DFT results

| Compound | Symmetry | System | Theory | Remark | Result | experimental value |
|---|---|---|---|---|---|---|
| La4Au3Ge | Pmm2 | - | r²SCAN | the magnetic order is undecided | largest atomic moment 0.05 μB; magnetisation 0.02 T; size of the spin polarisation at Fermi level 2 %; lead of parallel spins over the best other order 1 meV per magnetic atom | - |
| La2(CN2)3 | R-3c | - | HSE | - | volume 19 Å³/atom | - |
| NaInSe2 | R-3m | (21-34) slab | r²SCAN | - | surface energy 0.4 J/m2 | - |
| InP | - | - | r²SCAN | - | density 4.70 g/cm³; energy above competing phases -281 meV/atom; cohesive energy 3.27 eV/atom | density 4.78 g/cm³ (zincblende), cohesive energy 3.36 eV per atom (zincblende) |
| MnCd | Pm-3m | (110) surface | r²SCAN | - | surface energy 1.1 J/m2 | - |
| orthorhombic W2C | - | - | r²SCAN | - | spin polarisation of the current, negative for the minority spin 0.00 %; lowest plasma frequency of any direction 4.27 eV; highest plasma frequency of any direction 5.36 eV; resistivity times mean free path 10.8 10⁻¹⁶ Ω m²; resistivity times mean free path, along the best axis 9.3 10⁻¹⁶ Ω m²; resistivity times mean free path, along the worst axis 14.5 10⁻¹⁶ Ω m² | - |
| cubic BAs | F-43m | - | GGA-PBEsol | - | formation energy 0.0 eV/atom | - |
| CaSnTeO6 | P312 | (0001) surface | r²SCAN | - | surface energy 0.9 J/m2 | - |
| Al2SbAs | I-42d | - | r²SCAN | - | net magnetic moment 0.0 μB/atom | - |
| PrGeSi | Imma | (015) surface | r²SCAN | - | work function 3.7 eV | - |
| Mn5Al | Cmmm | - | r²SCAN | the magnetic order is undecided | largest atomic moment 3.68 μB; magnetisation 0.28 T; size of the spin polarisation at Fermi level 11 % | - |
| HfTaC2 | R-3m | - | r²SCAN | - | shear modulus 220 GPa; Young's modulus 529 GPa | HfTaC2 (alloy, Fm-3m): Young's modulus 559.3 GPa |
| Bi2ZnB2O7 | Pba2 | - | r²SCAN | - | electronic permittivity 4.27; lowest optical vibration at Γ 53 cm⁻¹; highest vibration at Γ, with the longitudinal shift 1421 cm⁻¹ | - |
| CuHg2AlTe4 | I-4 | - | r²SCAN+rVV10 | - | density 6.81 g/cm³; energy above competing phases -5 meV/atom; cohesive energy 2.71 eV/atom | - |
| yttrium francisite (YCu3O2(SeO3)2Cl) | - | - | r²SCAN+U | - | bulk modulus 94 GPa | - |
| CuBe2GaS4 | I-42m | - | r²SCAN | - | formation energy -0.9 eV/atom | - |